{"formula": "In", "sg": "Pm-3m", "xc": "SCAN", "volume [Å^3/atom]": 27.3, "measured": "In (I4/mmm): volume = 26.14 Å³/atom (diffraction)"}
{"formula": "Pd3TeO6", "sg": "R3", "xc": "r²SCAN", "volume [Å^3/atom]": 12.6}
{"formula": "BaPd2P2", "sg": "P4/mmm", "xc": "MACE-MPA-0 (machine-learned potential)", "volume [Å^3/atom]": 21.2}
{"formula": "Ca2PbSnO6", "sg": "Pmm2", "xc": "GGA-PBE", "volume [Å^3/atom]": 15.7}
{"formula": "Eu2PtAu", "sg": "Fm-3m", "case": "biaxially strained by +1.2% in the (001) plane", "xc": "SevenNet-l3i5 (machine-learned potential)", "volume [Å^3/atom]": 25.5}
{"formula": "In3GaN4", "sg": "Pm", "case": "+1.5% biaxial strain in the (001) plane", "xc": "GFN1-xTB (tight binding)", "volume [Å^3/atom]": 16.4}
{"formula": "SrCaSn2O6", "sg": "Fm-3m", "case": "pressurized to 5 GPa", "xc": "PET-MAD-S 1.6 (machine-learned potential)", "volume [Å^3/atom]": 12.8}
{"formula": "BaGe", "sg": "P63/mmc", "case": "started as NiAs type", "xc": "PET-OMAD-S (machine-learned potential)", "volume [Å^3/atom]": 34.8, "measured": "BaGe (Cmcm): volume = 32.45 Å³/atom (diffraction)"}